DFT results

AlSeO4F (P-1, triclinic), neutral fluorine vacancy, calculated in a cell of 28 atoms by LDA (remark: doubtful: the cell, or its vacuum, may be too small for this result) → largest atomic spin magnetic moment 0.256 μB
Na2MoCl2F4 (C2/m, monoclinic) by GGA-PBEsol → largest atomic spin magnetic moment 1.588 μB
KVCl6 (F-43m, cubic), neutral potassium vacancy, calculated in a cell of 32 atoms by r²SCAN+rVV10 → largest atomic spin magnetic moment 0.050 μB
Sc2CrF8 (C2/m, monoclinic), (110) slab, slab thickness = 5.1 Å by PBEsol+U → largest atomic spin magnetic moment 3.728 μB
MnS2 (manganese disulphide) (P-3m1, trigonal), isolated sheet, layer number N = 1 by HSE03 → largest atomic spin magnetic moment 3.416 μB
NbMnIrAl (F-43m, cubic), (110) slab, slab thickness = 8.6 Å by HSE → largest atomic spin magnetic moment 4.223 μB
MnZnTi2O6 (R3) by GGA-PBEsol → largest atomic spin magnetic moment 4.019 μB
Li2NiO3 (C2/m, monoclinic), (010) slab, slab thickness = 12.6 Å by EV93 → largest atomic spin magnetic moment 0.948 μB
monoclinic sodium hexafluorovanadate(III) by SOGGA → largest atomic spin magnetic moment 1.853 μB
Na2CaSnBr6 (R3), Hg substituting for Na (site 2 of 2), 1 in 6 by GGA-PBEsol (remark: doubtful: two programs disagree under PBEsol) → largest atomic spin magnetic moment 0.363 μB
Mg2NiO3 (P-3m1, trigonal), (11-20) slab, slab thickness = 6.0 Å by r²SCAN+rVV10 → largest atomic spin magnetic moment 1.636 μB
CeY3S6 (P21/m) by r²SCAN → largest atomic spin magnetic moment 0.969 μB
DyVO4 (I41/amd), (110) surface, 5.0 Å film by HSE → largest atomic spin magnetic moment 4.918 μB
ScMnAsO (P4/nmm, tetragonal), substitutional hafnium on the scandium site, sublattice concentration 1/8 by HSE12s → largest atomic spin magnetic moment 4.103 μB
Mg4VO5 (I4/m, tetragonal), (001) slab, slab thickness = 8.5 Å by PBEsol+U (remark: not the ground state) → largest atomic spin magnetic moment 2.692 μB
Mg5Ni3O8 (R-3m, rhombohedral) by LAK → largest atomic spin magnetic moment 1.671 μB
double perovskite strontium aluminum tantalate (Fm-3m, cubic), substitutional zinc on the aluminum site, sublattice concentration 1/4 by r²SCAN → largest atomic spin magnetic moment 0.178 μB
W2MoVTe8 (P3m1, trigonal) by GGA-PBEsol (remark: doubtful: the moment doesn't fit the electron count, so bands are partly filled on this k-mesh) → largest atomic spin magnetic moment 1.218 μB
Sr2ScRuO6 (R-3, rhombohedral) by r²SCAN+rVV10 (remark: not the ground state) → largest atomic spin magnetic moment 1.764 μB; vs expt.: Sr2ScRuO6 (P21/c): ordered moment = 1.97 μB (for Ru, 3 K, neutron powder diffraction)
LaCrCl2F4 (I4/mmm, tetragonal) by RS-DDH → largest atomic spin magnetic moment 2.588 μB
CrO2 (chromium(IV) oxide) (Pnma, orthorhombic) by HSE → largest atomic spin magnetic moment 2.191 μB
Ni4ZnO5 (C2/m, monoclinic), (100) slab, slab thickness = 8.5 Å by HSE (remark: not the ground state) → largest atomic spin magnetic moment 1.503 μB
Sr2UAg2S5 (C2/m, monoclinic) by r²SCAN → largest atomic spin magnetic moment 2.088 μB
MnRhCl6 (C2), sheet, 1 layer by rev-vdW-DF2 → largest atomic spin magnetic moment 3.648 μB